Simulation summary

tetragonal In2GeO in I-42d by MACE-MPA-0 (machine-learned potential) (remark: without LO-TO splitting) -> highest zone-center phonon 288 cm-1
tetragonal MgCdSc8Zr2 in I4/mmm, +1.6% biaxial strain in the (110) plane, other dimensions held by DFT (r2SCAN) (remark: without LO-TO splitting) -> highest zone-center phonon 254 cm-1
trigonal CuAlS2 in P3m1 by DFT (PBEsol) -> highest zone-centre vibration of the computed cell 512.8 cm⁻¹
orthorhombic ordered GaP0.6As0.4 in Imm2 by DFT (PBEsol) -> longitudinal speed of sound in a polycrystal 5.553 km/s, transverse speed of sound in a polycrystal 3.243 km/s, elastic Debye temperature 387.6 K
orthorhombic BaPdZn2Sn in Imm2, at 2 GPa by HSE12s -> calculated band gap 0.00 eV
CaMg2P2O8 in R-3 by SevenNet-0 (machine-learned potential) -> elastic constant C44 33.71 GPa, Poisson's ratio (Hill average) 0.256, longitudinal speed of sound in a polycrystal 6.084 km/s, transverse speed of sound in a polycrystal 3.483 km/s, elastic Debye temperature 514.4 K
rhombohedral SrIrCuZn in R3m, -1.5% uniaxial strain along [1-100] by DFT (r2SCAN) -> volume 21.1 Å³/atom
rhombohedral SrLa2PbO6 in R-3 by r²SCAN+rVV10 -> formation energy -2.79 eV/atom
tetragonal GeSi2 in I-4m2 by DFT (PBEsol) -> lowest optical phonon at the zone centre (negative if imaginary) 94.61 cm⁻¹, mean lattice thermal conductivity at 300 K 63.79 W/(m K), lattice thermal conductivity across the c axis at 300 K 68.26 W/(m K), mean lattice thermal conductivity at 300 K with a single isotope of each element 71.77 W/(m K)
hexagonal AuIrO2 in P63/mmc by DFT (r2SCAN) -> volume 13.2 Å³/atom
La2Y2GePTe2 in P2/m by DFT (PBEsol) -> density of states within about 0.4 eV of the Fermi level 0.308 states/eV per atom, highest zone-centre vibration of the computed cell 264.6 cm⁻¹, energy of mixing from La4GePTe2 and Y4GePTe2 in the P2/m structure 24.86 meV/atom
LiGaS2 in I-42d by r²SCAN0+SOC -> calculated smallest direct gap 5.224 eV [observed: LiGaS2 (Pna21): band gap 4.15 eV]
monoclinic AsSeBr in P21/m by rVV10 -> lowest optical phonon at the zone centre (negative if imaginary) 62.58 cm⁻¹
orthorhombic SrRhNi in Imma by DFT (r2SCAN) -> volume 17.7 Å³/atom
orthorhombic Zr4N in Cmmm by r²SCAN+rVV10 -> volume 19.4 Å³/atom
tetragonal BaCdAgGe2 in I-4m2 by DFT (PBEsol) -> bulk modulus 61 GPa
orthorhombic MoRh in Cmmm by DFT (PBEsol) (remark: doubtful: it relaxed to a cell whose proportions differ from the given one's by over 8%) -> volume 14.3 Å³/atom
tetragonal CuGaI4 in I-4, at 0.5 GPa by PBEsol+D3(BJ) -> volume 31.4 Å³/atom [observed: CuGaI4 (I-4) at ambient pressure: volume 35.91 Å³/atom (diffraction)]
orthorhombic TaVPt6 in Cmmm, +2.4% biaxial strain in the (001) plane by PET-OMat-S (machine-learned potential) -> energy relative to the unstrained cell 23.57 meV/atom, mean in-plane stress, positive in tension 9.947 GPa
Bi2WO6 in Aea2 by r²SCAN+SOC -> calculated band gap 2.48 eV
orthorhombic BaAu2InS4 in I222 by mBEEF -> density of states within about 0.2 eV of the Fermi level 0.312 states/eV per atom
trigonal Al6As5Sb in P3m1 by DFT (PBEsol) (remark: without LO-TO splitting) -> highest zone-center phonon 380 cm-1
rock-salt SrO in Fm-3m, at 8 GPa by AM05 -> electron effective mass 0.49 m_e [observed: SrO (Fm-3m) at ambient pressure: electron mass 0.77 m_e (polaron, Hall mobility)]
orthorhombic PbSn3SeS3 in Amm2 by SOGGA11 (remark: doubtful: the cell and its end members may not have kept one structure) -> energy of mixing from PbSn3Se4 and PbSn3S4 in the Cmmm structure 7.304 meV/atom